Crystal, Space group, System, Method, Remark, Calculated bandgap energy [eV], lab value
Ni2PAs, C2/m, at 8 GPa, DFT-PBE, -, 0.00, -
monoclinic Ta4VCr2N7, C2/m, -, DFT-HSE06, -, 0.00, -
CrMoN2, P63/mmc, P-3m1 order with 25% unlike pairs, DFT-PBE, doubtful, 0.00, -
triclinic Na7LiB4O10, P1, +2% biaxial strain in the (001) plane, DFT-PBEsol, -, 3.53, -
orthorhombic InS, Pnnm, -, LDA (VWN), "doubtful: the k-points may have missed a band edge, or a crossing of bands", 0.71, "band gap 2.07 eV (β, orthorhombic, indirect)"
15R-SiC, -, -0.5% biaxial strain in the (0001) plane, AM05, -, 1.82, "unstrained SiC (15R, R3m): band gap 3.0 eV (indirect)"
MoTiS4, P-6m2, -, DFT-r2SCAN, -, 0.00, -
monoclinic Ba2BiPbS6, C2/m, -, DFT-PBEsol, -, 0.00, -
hexagonal NaFeN, P63mc, +1% biaxial strain in the (10-10) plane, DFT-PBEsol, -, 0.28, -
Pb3Zr2TiO9, Pm, "+2% biaxial strain in the (001) plane, other dimensions held", HSEsol, -, 3.75, -
cubic SrTiO3, Pm-3m, at 3 GPa, DFT-PBE, -, 1.93, "SrTiO3 (cubic perovskite, Pm-3m) at ambient pressure: band gap 3.3 eV (indirect, approximate)"
trigonal WSSe, P-3m1, -, DFT-HSE06, -, 1.22, "WSSe (P3m1): optical gap 1.89 eV (film, 1 layer, 4 K, reflectance contrast and photoluminescence)"